Simulation summary

Hf2VZn [P4/mmm] by PET-OMat-S (machine-learned potential) => mean atomic volume 18 A^3/atom
RhRu2 [P-3m1] by DFT-r2SCAN => mean atomic volume 14 A^3/atom
IrWHf2O8 [Cmm2] by DFT-r2SCAN => mean atomic volume 12 A^3/atom
SrLaNiO4 [Cmcm] by DFT-r2SCAN => mean atomic volume 13 A^3/atom
Rh2CoSe4 [Fd-3m] by DFT-PBEsol => mean atomic volume 18 A^3/atom
FeAl6Si2 [P-62m] by DFT-PBEsol => mean atomic volume 15 A^3/atom
FeVSb [P63/mmc] by MACE-MPA-0 (machine-learned potential) => mean atomic volume 15 A^3/atom
orthorhombic TlO4Cl by DFT-PBEsol => mean atomic volume 17 A^3/atom; vs experiment: volume = 17.02 Å³/atom (diffraction)